Formula  Symmetry  System  experimental value  Functional  Remark  Computed min. direct gap [eV]
pyrite-type PtP2  Pa-3  (001) surface, 5.7 Å film  -  DFT (PBEsol)  -  0.504
rhombohedral B2 N1 P1  R3m, No. 160  (11-20) face, 8.6 Å thin film  -  HSE06@PBE  -  1.828
monoclinic Cd1 Cl4 Mg1  C2/m, No. 12  atomically thin sheet, 3-layer  -  PBEsol+D3(BJ)  -  3.877
orthorhombic Hf1 S4 Sn1  Imma, No. 74  -  -  PBE0@PBE  -  1.841
chalcopyrite copper gallium selenide  -  (110) face, 4.0 Å thin film  bulk CuGaSe2 (chalcopyrite, I-42d): band gap 1.63 eV (298 K, one of two listed values)  HSE06 hybrid DFT  -  2.806
BiTeCl  P63mc  -  band gap 0.77 eV (an absorption edge that doping may raise slightly, at 5 K, by infrared transmission, on thin flakes)  HSEsol  -  1.674
gallium(III) arsenide  -  -  band gap 1.42 eV (zincblende, 297 K, earlier measurement quoted from literature)  HSE06@PBE  -  0.773
germanium  -  -  -  LAK  -  0.810
zinc telluride  -  (110) face, 10.9 Å thin film  bulk ZnTe (cubic, F-43m): band gap 2.25 eV (300 K)  HSEsol  -  2.401
monoclinic In3 S1 Se2  Cm, No. 8  atomically thin sheet, 1-layer  -  HSE06@PBE  -  2.544
HgTe  F-43m  (110) surface, 7.1 Å film  bulk HgTe (zincblende, F-43m): band gap 0.0 eV (298 K, zero-gap, direct)  optB88-vdW  -  1.006
rhombohedral boron nitride  -  -  BN (hexagonal (layered), P63/mmc): smallest direct gap 6.42 eV (film, 300 K, photocurrent excitation spectroscopy)  HSE06 hybrid DFT  -  6.110
rhombohedral Ga1 In1 Se2  R3m, No. 160  -  -  HSE06@PBE  doubtful: the step to a band edge, which was taken from another method's bands, may not hold here  0.776
AlBN2  P3m1  (11-20) surface, 8.6 Å film  -  HSE06@PBE  -  3.895
LiScTe2  R3m  (11-20) surface, 9.2 Å film  -  r2SCAN meta-GGA  -  1.076
trigonal zinc silicon nitride  P3m1, No. 156  (11-20) face, 9.1 Å thin film  -  HSE06@PBE  -  2.533